{"compound": "SrAg2", "space_group": "Imma", "system": "+2% biaxial strain in the (001) plane", "method": "DFT-PBE", "density of states within about 0.2 eV of the Fermi level [states/eV per atom]": 0.386, "mean in-plane stress, positive in tension [GPa]": 1.028}
{"compound": "Ba2Hg3Ni7O14", "space_group": "C2/m", "method": "DFT-r2SCAN", "largest spin moment on one atom [μB]": 0.880}
{"compound": "LaPd5", "space_group": "P6/mmm", "method": "DFT-PBE", "density of states within about 0.2 eV of the Fermi level [states/eV per atom]": 0.876}
{"compound": "ScSbO4", "space_group": "Cmmm", "system": "+3.6% shear strain between [001] and [010]", "method": "PET-OMat-S (machine-learned potential)", "energy relative to the unstrained cell [meV/atom]": 3.621, "shear stress [GPa]": 2.627}
{"compound": "Cu2GaO4Sc", "space_group": "P-3m1", "system": "using the ScCu2InO4 cell parameters", "method": "DFT (LDA)", "calculated band gap [eV]": 0.71}
{"compound": "Hf4Si5W", "space_group": "R-3m", "method": "DFT-PBEsol", "density of states within about 0.2 eV of the Fermi level [states/eV per atom]": 0.291}
{"compound": "Al2Cl8KRb", "space_group": "Cmmm", "method": "DFT-PBEsol", "density [g/cm³]": 2.468, "mean distance to the nearest neighbour [Å]": 2.510, "lattice constant a [Å]": 9.029, "lattice constant b [Å]": 9.030, "lattice constant c [Å]": 7.627, "mean distance from the Cl site to its first shell of neighbours [Å]": 2.326}
{"compound": "GaIn2SeTe2", "space_group": "P3m1", "system": "biaxially strained by -3% in the (0001) plane", "method": "DFT-PBEsol", "lattice constant a [Å]": 4.092, "lattice constant c [Å]": 10.57, "density [g/cm³]": 6.864, "mean distance to the nearest neighbour [Å]": 2.910, "shortest distance from In to its first shell of neighbours [Å]": 2.863, "longest distance from In to its first shell of neighbours [Å]": 3.055}
{"compound": "GePt2Si", "space_group": "Pmn21", "system": "under 20 GPa pressure", "method": "TPSS", "density of states within about 0.2 eV of the Fermi level [states/eV per atom]": 0.215}
{"compound": "F6GeKNa", "space_group": "F-43m", "system": "-1.5% equibiaxial strain in (001), other strain components zero", "method": "PET-MAD-S 1.6+D3(BJ) (machine-learned potential)", "remark": "without LO-TO splitting", "highest zone-center phonon frequency [cm-1]": 643}
{"compound": "Ga4Ti5", "space_group": "P63/mcm", "measured": "volume = 16.21 Å³/atom (diffraction)", "method": "DFT-r2SCAN", "volume [Å³/atom]": 15.9}
{"compound": "calcite-type CNiO3", "system": "sheared by +3% between the [11-20] and [1-100] axes", "method": "MACE-MPA-0 (machine-learned potential)", "energy relative to the unstrained cell [meV/atom]": 2.260, "shear stress [GPa]": 2.643}
{"compound": "cubic perovskite CsF3Zn", "method": "LDA+U", "remark": "doubtful", "hole mass (harmonic mean over directions) [m_e]": 1.397}
{"compound": "GeO8Si2Sn", "space_group": "Imm2", "method": "DFT-PBEsol", "volume [Å³/atom]": 9.3}
{"compound": "InZr", "space_group": "Pm-3m", "method": "PET-OMat-S (machine-learned potential)", "remark": "without LO-TO splitting", "highest zone-center phonon frequency [cm-1]": 164}
{"compound": "Lu4O12Ti3", "space_group": "R-3", "method": "DFT-PBEsol", "volume [Å³/atom]": 11.0}
{"compound": "AuAg", "space_group": "Pm-3m", "method": "DFT-PBEsol", "density of states within about 0.2 eV of the Fermi level [states/eV per atom]": 0.296}
{"compound": "H3MnNa", "space_group": "Pm-3m", "method": "DFT-PBEsol", "remark": "not the ground state", "largest spin moment on one atom [μB]": 3.764}
{"compound": "CdCl2F2K2", "space_group": "P4/mmm", "method": "PBE0", "calculated smallest direct gap [eV]": 6.236}
{"compound": "Al2PAs", "space_group": "F-43m", "method": "DFT-r2SCAN", "remark": "doubtful: it includes the strain energy of another functional's geometry", "energy relative to the P-4m2 order [meV/atom]": 1.601}
{"compound": "TaNbN2", "space_group": "Fdd2", "method": "DFT-r2SCAN", "remark": "doubtful: it includes the strain energy of another functional's geometry", "formation energy [eV/atom]": -1.23}
{"compound": "B3N2P", "space_group": "Imm2", "method": "PET-MAD-S 1.6 (machine-learned potential)", "bulk modulus [GPa]": 255}
{"compound": "HfGe3O8", "space_group": "P-42m", "method": "DFT-r2SCAN", "hole mass (harmonic mean over directions) [m_e]": 1.749}
{"compound": "Pb2SnTiO6", "space_group": "P4/mmm", "system": "at 3 GPa", "method": "DFT-PBEsol", "calculated smallest direct gap [eV]": 1.791}
{"compound": "wurtzite MgTe", "space_group": "P63mc", "system": "-2.4% biaxial strain in the (0001) plane", "measured": "unstrained MgTe (β, wurtzite, P63mc): static permittivity = 6.1", "method": "DFT-PBEsol", "static dielectric constant": 7.8}
{"compound": "AsB2Sb", "space_group": "P-4m2", "system": "biaxially strained by +1% in the (001) plane", "method": "WC", "calculated smallest direct gap [eV]": 0.917}
{"compound": "cuprite (Cu2O)", "system": "biaxially strained by -1.2% in the (001) plane", "method": "PET-OMAD-S (machine-learned potential)", "energy relative to the unstrained cell [meV/atom]": -0.039, "mean in-plane stress, positive in tension [GPa]": 0.050}
{"compound": "As4CsLaNi4", "space_group": "C2/m", "method": "MACE-MPA-0 (machine-learned potential)", "bulk modulus [GPa]": 66}
{"compound": "B1 BrCs", "system": "under 1 GPa pressure", "method": "DFT-PBE", "volume [Å³/atom]": 46.7}
{"compound": "orthorhombic KNbO3", "measured": "highest zone-centre phonon = 600 cm⁻¹ (orthorhombic perovskite, ceramic, 300 K, Raman)", "method": "DFT-PBEsol", "remark": "without LO-TO splitting", "highest zone-center phonon frequency [cm-1]": 574}
{"compound": "AsMn2PS6", "system": "2D slab", "method": "DFT-r2SCAN", "net magnetic moment [μB/atom]": 0.80}
{"compound": "rhombohedral Sb", "space_group": "R-3m", "system": "under 4 GPa pressure", "method": "LDA+SOC", "remark": "doubtful", "density of states within about 0.2 eV of the Fermi level [states/eV per atom]": 0.136}